Computed values

Hg$_2$SbBr (P3m1)
functional: GGA-PBE
average volume per atom: 32.7 Å³/atom

Fe$_4$Co$_3$Ni (Cmmm), -0.5% biaxial strain parallel to (001)
functional: GGA-PBEsol
average volume per atom: 11.0 Å³/atom

In$_6$GaAlN$_8$ (Pm), -0.5% biaxial strain parallel to (001)
functional: GGA-PBE
average volume per atom: 14.7 Å³/atom

Ta$_4$Co$_6$RhCu (Cm), at a pressure of 1.5 GPa
functional: SevenNet-l3i5 (machine-learned potential)
average volume per atom: 13.1 Å³/atom

Cu$_2$TlSe$_2$ (I4/mmm), under uniaxial strain of -1.5% in the [100] direction
functional: r²SCAN
average volume per atom: 21.2 Å³/atom

In8 S6 Se1 Te1 (Cm), ε_biax = -1.5% in the (010) plane
functional: GGA-PBE
average volume per atom: 27.1 Å³/atom

ordered Hg$_{0.25}$Zn$_{0.75}$S (P3m1)
functional: Stillinger-Weber (force field)
average volume per atom: 21.1 Å³/atom

La$_4$ZnAs$_4$O (P-43m), +1.5% biaxial strain parallel to (001)
functional: SevenNet-l3i5+D3(BJ) (machine-learned potential)
average volume per atom: 25.1 Å³/atom

ordered As$_2$S$_{1.5}$Te$_{1.5}$ (C2/m), at a pressure of 3 GPa
functional: PBE+D3(BJ)
average volume per atom: 22.6 Å³/atom

Fe2Pt3Pd3 (P4mm), +1.6% biaxial strain in the (001) plane
functional: PET-OMat-S (machine-learned potential)
average volume per atom: 15.0 Å³/atom

Ta$_6$PtPd (P4/mmm)
functional: EAM (force field)
average volume per atom: 17.9 Å³/atom

CuPt-ordered In$_{0.5}$Ga$_{0.5}$P (R3m)
functional: GGA-PBE
average volume per atom: 23.6 Å³/atom

Ag5In4Sn (Cm), -1% biaxial strain in the (010) plane
functional: r²SCAN
average volume per atom: 21.4 Å³/atom

Ba$_2$SrTi$_3$O$_9$ (Amm2)
functional: GGA-PBE
average volume per atom: 13.2 Å³/atom

wurtzite ZnSe (P63mc)
functional: SevenNet-l3i5 (machine-learned potential)
average volume per atom: 23.7 Å³/atom
measured: volume = 22.39 Å³/atom (diffraction)

Y$_2$CoGa$_8$ (P4/mmm), under uniaxial strain of +1% in the [001] direction
functional: GGA-PBE
average volume per atom: 18.4 Å³/atom